First-principles data

WC run on Ca4PbTe5 in I4/mmm finished: mean electron effective mass = 0.15 electron masses
DFT-r2SCAN run on spinel CdGa2O4 in Fd-3m finished: calculated smallest direct gap = 2.454 eV [observed: band gap 3.5 eV (powder, diffuse reflectance)]
DFT (LDA) run on As2LaNiPd in I-4m2, biaxial ε∥ = +1%, (110) plane finished: density of states within about 0.2 eV of the Fermi level = 0.403 states/eV per atom
DFT-HSE06 run on BrCaNSr in R-3m finished: calculated band gap = 3.3 eV
TPSSh run on wurtzite CdSe, +1.5% [11-20] uniaxial strain finished: calculated smallest direct gap = 1.368 eV [observed: unstrained CdSe (P63mc): band gap 1.74 eV (300 K)]
DFT (LDA) run on Cd2SeTe in P-4m2 finished: longitudinal speed of sound in a polycrystal = 3.479 km/s, transverse speed of sound in a polycrystal = 1.605 km/s, elastic Debye temperature = 173.0 K
rVV10 run on S2Sn in R-3m, biaxial ε∥ = -1.6%, (0001) plane (remark: without LO-TO splitting) finished: highest zone-center phonon frequency = 341 cm⁻¹ [observed: unstrained S2Sn (P-3m1): highest zone-centre phonon 339 cm⁻¹ (single crystal, room-temperature far-infrared reflectivity)]
rVV10 run on InGeTe in R-3m finished: elastic constant C44 = 10.84 GPa, Poisson's ratio (Hill average) = 0.268
N12 run on PS2ScSe2 in C2 finished: hole mass (harmonic mean over directions) = 1.350 m_e
DFT-r2SCAN run on CoSn2 in Fm-3m finished: bulk modulus = 102 GPa
DFT (LDA) run on F6LiRbZn in P312, uniaxially strained by +1.5% along [0001], zero transverse strain (remark: doubtful: the average over energy may be far from the value at the Fermi level itself, and can even change the other way) finished: density of states within about 0.2 eV of the Fermi level = 1.243 states/eV per atom
DFT-PBEsol run on K2TlInO4 in P2/m finished: shear modulus (Hill average) = 42.45 GPa, Young's modulus (Hill average) = 109.8 GPa, Poisson's ratio (Hill average) = 0.293, longitudinal speed of sound in a polycrystal = 4.767 km/s, transverse speed of sound in a polycrystal = 2.577 km/s